| Formula | Space group | Case | Method | Remark | Result | lab value |
|---|---|---|---|---|---|---|
| Ti2NbCo2Al3 | Pmm2, #25 | -2.4% [100] uniaxial strain | DFT-PBE | - | longest Nb–neighbour distance in the first coordination sphere 2.844 Å; strain averaged over the two transverse directions 0.942 % | - |
| Sc4InN5 | Immm | - | DFT-PBEsol | - | electron effective mass m* 0.29 m₀ | - |
| Hf4Ti3N7 | C2/m, #12 | - | PET-OMAD-S (machine-learned potential) | - | volume 11 Å³ per atom | - |
| zinc-blende GaP | F-43m | - | DFT-r2SCAN | - | compression modulus 89 GPa | bulk modulus = 88.7 GPa (zincblende) |
| SrCaSi | Pnma, #62 | - | HSE06@PBE | - | calculated band gap 0.9 eV | - |
| Cs2TeSe2 | Cmc2_1, #36 | uniaxially strained by +1.6% along [010], zero transverse strain | DFT (LDA) | - | directionally averaged hole effective mass (harmonic mean) 1.282 m₀ | - |
| Sc4YN5 | C2/m, #12 | - | DFT-PBE | without LO-TO splitting | highest optical phonon frequency at Γ 601 1/cm | - |
| HfTiNbN3 | I4mm, #107 | - | PET-OMat-S (machine-learned potential) | - | Hill shear modulus 119.0 GPa; modulus of elasticity (Hill average) 309.8 GPa; second-order elastic constant C11 460.3 GPa; second-order elastic constant C12 230.4 GPa; second-order elastic constant C13 127.1 GPa; second-order elastic constant C33 456.0 GPa | - |
| Na2CuNbO4 | P-6m2, #187 | - | LAK | doubtful: it includes the strain energy of another functional's geometry | ΔH_f -1.9 eV atom⁻¹ | - |
| PdNiSi2 | Pmn2_1, #31 | +2% [001] uniaxial strain | DFT-r2SCAN | - | DOS near E_F (about ±0.2 eV) 0.246 states/eV per atom | - |
| Al2O3 | R-3 | - | DFT-PBEsol | without LO-TO splitting | highest optical phonon frequency at Γ 727 1/cm | Al2O3 (corundum, R-3c): highest zone-centre phonon = 751 cm⁻¹ (ceramic, Raman backscattering) |
| RuIrO4 | Cmmm | -1.5% biaxial strain in the (100) plane | MACE-MPA-0 (machine-learned potential) | - | strain energy E_s 8.235 meV/atom; average in-plane stress (tensile positive) -8.219 GPa | - |
| B2 cesium chloride | - | under biaxial strain of +1% in the (111) plane, other dimensions fixed | GLLB-SC | - | calculated minimum direct energy gap 9.412 eV | unstrained CsCl (Pm-3m): band gap = 8.0 eV |
| B20 manganese monosilicide | - | under biaxial strain of +1% in the (001) plane, other dimensions fixed | DFT (LDA) | - | net magnetic moment μ 0.4 μB/atom | unstrained MnSi (P213): saturation moment per atom = 0.2 μB (magnetization measurement) |
| HfCoSi | F-43m | - | DFT-PBEsol | - | net magnetic moment μ 0.3 μB/atom | - |
| body-centered cubic vanadium | - | under an applied pressure of 5 GPa | DFT-PBE | - | volume 13 Å³ per atom | V (Im-3m) at ambient pressure: volume = 13.86 Å³/atom (diffraction) |